Calculated properties

HSE06 hybrid DFT gives a thin (100)-oriented layer of Sr$_{2}$IrO$_{3}$ (about 7 Å thick (on the ordered crystal's own axes), with Rh for the outermost Ir) a magnetic moment of 0.1 Bohr magnetons per atom.
HSE06 hybrid DFT gives a (11$\bar{2}$0) slab of Sc$_{2}$SnN (space group R$\bar{3}$m) (9.8 Å film) a computed band-gap energy of 0.0 eV.
r²SCAN+D4 gives a (100) slab of MgCd$_{2}$SSe$_{2}$ (space group Cmc2$_{1}$) (12.6 Å film) an IP of 6.5 eV.
r²SCAN+D3(BJ) gives Ca$_{2}$RuAlO$_{6}$ (space group Fm$\bar{3}$m) (remark: not the ground state) a magnetic moment of 0.3 Bohr magnetons per atom.
TPSS predicts that BaMg$_{2}$Au$_{3}$ (space group P4/mmm) has an electronic density of states near the Fermi level (within about 0.4 eV) of 0.433 states/eV per atom.
HSE06 hybrid DFT predicts that the neutral Si vacancy (site 1 of 3) in Ca$_{2}$Cu$_{4}$Si$_{3}$P (space group P4mm) (30-atom cell) has an electronic density of states near the Fermi level (within about 0.4 eV) of 0.215 states/eV per atom.
DFT (PBEsol) predicts that neutral Ga on the As site (next to 4 Al) in ordered Ga$_{0.75}$Al$_{0.25}$P$_{0.75}$As$_{0.25}$ (space group Pmm2) (32-atom cell) (remark: doubtful: the moment doesn't fit the electron count, so bands are partly filled on this k-mesh) has a computed E$_{LUMO}$ − E$_{HOMO}$ of 0.000 eV.
HSE06 hybrid DFT predicts that a neutral In vacancy (site 1 of 2) in InGaAlSb3 (space group Pm) (48-atom cell, from the pure elements) (remark: doubtful: it includes the strain energy of another functional's geometry) has a formation enthalpy of 2.5 eV.
PET-OMat-S (machine-learned potential) predicts that Sn substituting for Al in LaNiAl (space group P21/c) (1 in 8) has a ΔE$_{sub}$ of -0.3 eV.
SCAN+rVV10 predicts that a (100) slab of Rb$_{2}$KTcO$_{4}$ (space group I$\bar{4}$) (6.3 Å film) (remark: doubtful: it includes the strain energy of another functional's geometry) has a surface energy σ of 0.3 J/m².
r2SCAN meta-GGA predicts that a (110) slab of Bi$_{2}$Ge$_{2}$O$_{7}$ (space group C2/m) (11.3 Å film) has an E$_{vac}$ − E$_{CBM}$ of 3.6 eV.
r2SCAN meta-GGA gives a (11$\bar{2}$0) slab of InGa$_{4}$N$_{2}$As$_{3}$ (space group R3m) (7.4 Å film) an average distance from each atom to its closest neighbor of 2.170 angstrom, a film thickness (nucleus to nucleus) of 7.625 angstrom and a minimum atomic pair distance r$_{min}$ of 1.844 angstrom.
vdW-DF2 gives Si-site Al in dipalladium silicide (space group P4/nmm) (1 in 8) an electronic density of states near the Fermi level (within about 0.4 eV) of 0.162 states/eV per atom.
HSEsol+SOC gives the (10-11) surface of BaAl2Ti2O8 (space group P-3) (12.3 Å film) a computed band-gap energy of 5.8 eV.
DFT (PBEsol) predicts that a (001) slab of orthorhombic erbium manganite (5.2 Å film) has a surface energy σ of 1.3 J/m².
PET-OMAD-S (machine-learned potential) gives In substituting for Mg in MgHg3S4 (space group P-43m) (1 in 4) a ΔE$_{sub}$ of 1.5 eV.
PET-OMAD-S (machine-learned potential) predicts that Rh2AgAu3Zn6 (space group I4mm) has an E$_{f}$ of -0.3 eV/atom.
HSE06 hybrid DFT gives a (001) slab of Ba$_{2}$SnBi$_{2}$ (space group Immm) (5.1 Å film) an electronic density of states near the Fermi level (within about 0.2 eV) of 0.857 states/eV per atom.
r2SCAN meta-GGA gives La-site Sr in Ca$_{2}$LaAl$_{9}$ (space group R$\bar{3}$m) (1 in 4) an a-axis lattice constant of 5.669 angstrom, a c lattice constant of 26.61 angstrom, an average distance from the impurity site to the 20 nearest atoms of 3.526 angstrom and a ΔV$_{atom}$/V$_{atom}$ of 0.398 %.
HSE06 hybrid DFT gives Sc-site W in Sc$_{3}$RuGa$_{3}$Ge$_{2}$ (space group P31m) (1 in 9) a ΔE$_{sub}$ of 3.8 eV.
M06-SX gives Mg-site Ca (site 2 of 2) in ordered Mg$_{0.75}$Cd$_{0.125}$Zn$_{0.125}$O (space group Cmmm) (1 in 12) a computed max. energy gap near E$_{F}$ of 4.049 eV and a computed E$_{LUMO}$ − E$_{HOMO}$ of 4.049 eV.
r2SCAN meta-GGA gives Pt-site Ga in L12 MnPt$_{3}$ (space group Pm$\bar{3}$m) (1 in 24) an electronic density of states near the Fermi level (within about 0.4 eV) of 0.613 states/eV per atom, a spin polarization near E$_{F}$ of 17.15 %, a total magnetization of the cell of 36.51 μ_B and a maximum spin magnetic moment on a single atom of 4.159 μ_B.
r2SCAN meta-GGA predicts that a neutral O self-interstitial in silver bismuth tungstate (space group C2/m) (24-atom cell, from the pure elements) has a formation enthalpy of 1.4 eV.
HSE06 hybrid DFT gives a (11$\bar{2}$0) slab of B8 baria (15.0 Å film) an IP of 2.7 eV. As measured, BaO (Fm-3m) has an ionisation energy of 5 eV (photoemission threshold).
r2SCAN meta-GGA predicts that a (101) slab of Rh$_{5}$Zn$_{4}$Si (space group P4/mmm) (5.8 Å film) has a surface energy σ of 2.2 J/m².
SOGGA predicts that Lu12AsPS8 (space group Amm2) (remark: doubtful: it includes the strain energy of another functional's geometry) has an E$_{f}$ of -1.7 eV/atom.
SG4 gives the (100) surface of CaMgCu (space group P4/nmm) (4.2 Å film) (remark: doubtful) an electronic density of states near the Fermi level (within about 0.2 eV) of 0.543 states/eV per atom.
DFT (PBEsol) gives zinc metasilicate (space group Amm2) a volume per atom of 13 A^3/atom. Measurements on ZnSiO3 (C2/c) find a volume of 11.05 Å³/atom (diffraction).
r2SCAN meta-GGA predicts that neutral Mo on the W site (site 1 of 3) in TaW$_{3}$MoN$_{5}$ (space group P3m1) (40-atom cell) has an electronic density of states near the Fermi level (within about 0.4 eV) of 0.451 states/eV per atom.
HISS gives the (100) surface of LaPtGe3 (space group I4mm) (6.7 Å film) a work function Φ of 4.1 eV.
MACE-MPA-0 (machine-learned potential) predicts that ordered Ba$_{0.5}$Sr$_{0.5}$IrO$_{3}$ (space group P3m1) has a maximum zone-centre vibrational frequency of the computational cell of 612.0 cm^-1.
HSE06 hybrid DFT predicts that CaCuF5 (space group C2/c) (remark: not the ground state) has a computed max. energy gap near E$_{F}$ of 4.683 eV, a computed E$_{LUMO}$ − E$_{HOMO}$ of 2.566 eV and a maximum spin magnetic moment on a single atom of 1.343 μ_B.